DFT results

Within GGA-PBE, Cs₂RhCl₃I₃ in R3m, No. 160 is found to have a net moment of 0.1 μB/atom.

Within GLLB-SC, Cs₂PbSe₃ in C2/m, No. 12 (at 6 GPa) is found to have a hole mass (harmonic mean over directions) of 0.414 m_e.

As measured, unstrained PbTiO3 (P4mm) has a volume of 12.68 Å³/atom (298 K, diffraction). Within PET-OMat-S (machine-learned potential), tetragonal PbTiO₃ (+0.8% uniaxial strain along [110]) (remark: doubtful: it relaxed to a cell whose proportions differ from the given one's by over 8%) is found to have a volume of 14 Å³/atom.

Within GGA-PBEsol, NaSr2NbS6 in Fm-3m is found to have an energy of formation of -1.1 eV/atom.

A two-dimensional (2D) nanosheet of Bi₂Br₂ClI₃ was studied in HSEsol (remark: doubtful), where its ionization energy equals 7.5 eV.

In the lab, PbS (Fm-3m) shows a volume of 26.15 Å³/atom (diffraction). galena (PbS) in Fm-3m was studied in DFT-LDA, where its volume equals 25 Å³/atom.

When InN (P63mc) is measured, the C12 is 104 GPa (wurtzite, 300 K). When InN (P63mc) is measured, the C11 is 225 GPa (film, grazing-incidence inelastic x-ray scattering), the C13 is 108 GPa (film, grazing-incidence inelastic x-ray scattering) and the C33 is 265 GPa (film, grazing-incidence inelastic x-ray scattering). wurtzite InN in P63mc was studied in GGA-PBE (remark: doubtful), where its shear modulus (Hill average) equals 52.88 GPa, its Young's modulus (Hill average) equals 138.9 GPa, its elastic constant C11 equals 201.4 GPa, its elastic constant C12 equals 96.26 GPa, its elastic constant C13 equals 77.18 GPa and its elastic constant C33 equals 210.9 GPa.

InGa₂As₂Sb in P3m1, No. 156 was studied in WC, where its energy of formation equals -0.2 eV/atom.

Within MACE-MPA-0 (machine-learned potential), Pb₄S₃Se in R-3m, No. 166 is found to have a volume of 28 Å³/atom.

Experiment gives unstrained Ta2O5 (Pmmm) a volume of 12.73 Å³/atom (diffraction). Ta₂O₅ in Cmmm, No. 65 (+0.8% uniaxial strain along [010]) was studied in GGA-PBEsol, where its volume equals 14 Å³/atom.

Li₆MgO₄ in P6₃mc, No. 186 was studied in GGA-PBE, where its volume equals 9 Å³/atom.

MgZn₃O₄ in Amm2, No. 38 was studied in GGA-PBE, where its longest distance from Zn to its first shell of neighbours equals 2.049 Å.

Within GGA-PBEsol, Zr₄WC₅ in R-3m, No. 166 (+2.4% uniaxial strain along [0001]) is found to have a volume of 12 Å³/atom.

Within GGA-PBEsol, Na₂AgSbBr₆ in Fm-3m, No. 225 is found to have a mean electron mass of 0.26 m_e.

Cu₂ZnTiS₄ in I-4, No. 82 was studied in MACE-MPA-0 (machine-learned potential), where its volume equals 19 Å³/atom.

Within DFT-LDA, CuAlNBr in R3m, No. 160 (remark: doubtful: it includes the strain energy of another functional's geometry) is found to have an energy of formation of -0.1 eV/atom.

Within GGA-PBE, In₃Al₂BAs₆ in Cm, No. 8 is found to have an energy of formation of -0.1 eV/atom.

Within r2SCAN meta-GGA, GeSi₁₃ in R3, No. 146 is found to have a bulk modulus of 95 GPa.

Within GGA-PBEsol, Fe₂Ni in P-3m1, No. 164 is found to have a lattice constant a of 2.484 Å, a lattice constant c of 6.180 Å, a density of 8.567 g/cm³ and a mean distance to the nearest neighbour of 2.482 Å.

Within PBE0, BSb in F-43m is found to have a calculated band gap of 1.9 eV.

PtCo₂Ge₆ in Immm, No. 71 was studied in GGA-PBEsol, where its energy of formation equals -0.3 eV/atom.

Mg3CTe in Pm-3m (+0.8% biaxial strain in the (001) plane) was studied in r2SCAN meta-GGA, where its calculated smallest direct gap equals 1.131 eV.

TiMnGa₂ in Cmmm, No. 65 (+2.25% biaxial strain in the (001) plane) was studied in DFT-LDA, where its density of states within about 0.2 eV of the Fermi level equals 0.732 states/eV per atom, its spin polarisation near the Fermi level equals 8.82 % and its largest spin moment on one atom equals 2.354 μB.

Na₃Cl₂Br in I4/mmm, No. 139 was studied in PW91, where its calculated smallest direct gap equals 4.633 eV.